Calculations on TiScBa₂O₆ [Fm3̄m] with DFT (r2SCAN) yield a volume of 14 Å³/atom.
Calculations on NiCo₃RhNb [R3m] with PET-OMat-S (machine-learned potential) yield a volume of 12 Å³/atom.
Calculations on La2AgSi [Fm-3m] with WC yield a volume of 26 Å³/atom.
Calculations on Sc6ZnGeN8 [P-42m] with PET-OMAD-S (machine-learned potential) yield a volume of 13 Å³/atom.
With r2SCAN+D3(BJ), we obtain for 4H hexagonal elemental silver (uniaxial [112̄0] strain of +2.4%) a volume of 17 Å³/atom. In the lab, unstrained Ag (P63/mmc) shows a volume of 18.04 Å³/atom (diffraction).
Calculations on Pb₅Sn₂Si [R3m] with DFT (r2SCAN) yield a volume of 37 Å³/atom.
With DFT (PBEsol), we obtain for RhPtMo₆ [Pm3̄] a volume of 15 Å³/atom.
Calculations on PtNb₂ [I4/mcm] (under 6 GPa pressure) with r2SCAN+SOC yield a volume of 17 Å³/atom.
With DFT (PBEsol), we obtain for antiperovskite Sr₃NSb [Pm3̄m] a volume of 27 Å³/atom.
Calculations on ZrSc₂N₃ [Immm] (uniaxial [010] strain of -1%) with hybrid DFT (HSE06) yield a volume of 11 Å³/atom.
With r2SCAN+rVV10, we obtain for Ti6RhNi [Pm-3] a volume of 15 Å³/atom.
With DFT (PBEsol), we obtain for HgCu₂GeS₂Te₂ [C2] ((010) plane strained biaxially by +1%) a volume of 24 Å³/atom.
With r2SCAN+D3(BJ), we obtain for Zr4PdZn [P4/mmm] a volume of 20 Å³/atom.
With PET-OMat-S (machine-learned potential), we obtain for ordered Sn₀.₃₇₅Ge₀.₆₂₅ [P4̄3m] a volume of 28 Å³/atom.
Calculations on MgB2GeN4 [I-42m] (+2.4% uniaxial strain along [100]) with DFT (r2SCAN) yield a volume of 9 Å³/atom.
Calculations on ordered TlI₀.₅Cl₀.₅ [Amm2] ((001) plane strained biaxially by +0.5%) with DFT (LDA) yield a volume of 32 Å³/atom.